Formula; Space group; System; measured; Functional; Result
CaPb; P4/mmm; -; -; r2SCAN; volume 29.4 Å³/atom
C4Ti3W; R-3m; -; -; PBEsol; "logarithmic mean energy of the phonons that couple 26.5 meV; London penetration depth without defects 57 nm; coherence length without defects 106 nm; spread of the superconducting gap over the Fermi surface 71 %; product of λ and the phonons' mean square energy 1120 meV²"
GaO4Sb; P21212; wavelength: 1064; -; at 1064 nm, r2SCAN carried to HSE06's gap by Miller's rule; "phase-matched effective d at 1064 nm in the best direction 0.38 pm/V; phase-matched d²/n³ at 1064 nm 0.018 pm²/V²; powder's d at 1064 nm 0.94 pm/V; largest d for like polarisations at 1064 nm 1.29 pm/V"
BK3P2; C2/c; -; BK3P2 (monoclinic): density = 1.802 g/cm³ (single crystal, X-ray density); r2SCAN+rVV10; "density 1.86 g/cm³; energy above competing phases -90 meV/atom; cohesive energy 3.24 eV/atom"
SnSi; P63mc; -; -; HSE06+D3; formation energy 0.15 eV/atom
CsGdS2; R-3m; -; -; LDA; "depth of absorption at 30.4 nm by TDDFT 35.6 nm; depth of absorption at 58.4 nm by TDDFT 13.9 nm; reflectance at 30.4 nm by TDDFT 0.59 %; reflectance at 58.4 nm by TDDFT 6.1 %; depth of absorption at 30.4 nm over that at 58.4 nm 2.6"
Tl2O; P-3m1; -; Tl2O (R-3m): volume = 22.51 Å³/atom (diffraction); HSE06+D3; volume 22.0 Å³/atom
Li2O4S; Fddd; -; Li2O4S (P21/c): refractive index = 1.465 (at 589 nm, sodium D line), size of the birefringence = 0.01 (at 589 nm); PBEsol, of the electrons alone, at long wavelengths; "refractive index 1.599; birefringence 0.032"
AgHfTe3Tl; Cmcm; -; -; r2SCAN; net magnetic moment 0.00 μB/atom
NSi3Ti5; P63/mcm; -; -; PBEsol, at 300 K with vibrations; volume at 300 K with vibrations by PBEsol 13.46 Å³ per atom
BCl2Sc2; P-3m1; -; -; r2SCAN+rVV10; net magnetic moment 0.00 μB/atom
SnSb4; R-3m; -; -; r2SCAN+rVV10; calculated band gap 0.00 eV